When Fe3NiB4 (iron nickel boride) (Pmn21) is calculated with SCAN, the density of states within about 0.4 eV of the Fermi level is 0.581 states/eV per atom, the spin polarisation near the Fermi level is -28.73 % and the largest spin moment on one atom is 1.692 μB.

We ran GW (G0W0@PBE) on B2 RbI and found that its computed band gap is 5.22 eV. As measured, RbI (rocksalt, Fm-3m) has a band gap of 6.1 eV.

We ran PBE+U on CdCuW2O8 (cadmium copper tungsten oxide) (P2) and found that its largest spin moment on one atom is 0.755 μB.

We ran r²SCAN on Zr2Fe (I4/mcm) (+0.5% uniaxial strain along [100]) and found that its lowest optical phonon at the zone centre (negative if imaginary) is 77.83 cm⁻¹.

When ZrWS4 (zirconium tungsten sulfide) (P-6m2) (-1% biaxial strain in the (0001) plane) is calculated with PBE+D3(BJ), the volume is 18.9 Å³ per atom.

We ran PBEsol on ordered CdS0.6Se0.4 (R3m) (+3% biaxial strain in the (0001) plane) and found that its mean electron mass is 0.08 electron masses.

We ran PBE+D3(BJ) on MgSn3O4 (magnesium tin oxide) (P4mm) (at 8 GPa) and found that its volume is 14.6 Å³ per atom.

We ran PET-OMAD-S (machine-learned potential) on TiO2 (titanium oxide) (P3221) (-0.8% biaxial strain in the (0001) plane) and found that its energy relative to the unstrained cell is 0.493 meV/atom and its mean in-plane stress, positive in tension is -0.502 GPa.

When ordered AlP0.25As0.75 (I-42m) is calculated with GFN1-xTB (tight binding), the bulk modulus is 68 GPa.

When Bi2FeAlO6 (R3) (+2.4% uniaxial strain along [1-100]) is calculated with PBE (remark: not the ground state; doubtful), the lattice constant c is 13.99 Å and the longest distance from Bi to its first shell of neighbours is 2.786 Å.

When cubic CdS (F-43m) (+1% uniaxial strain along [001]) is calculated with GW (G0W0@PBE), the computed band gap is 1.91 eV. As measured, unstrained CdS (sphalerite, F-43m) has a band gap of 2.42 eV (298 K).

We ran PBE on intermetallic HfMgZn4 (Pmma) (+1.5% biaxial strain in the (001) plane, other dimensions held) and found that its density of states within about 0.4 eV of the Fermi level is 0.499 states/eV per atom, its energy relative to the unstrained cell is 4.128 meV/atom and its mean in-plane stress, positive in tension is 2.757 GPa.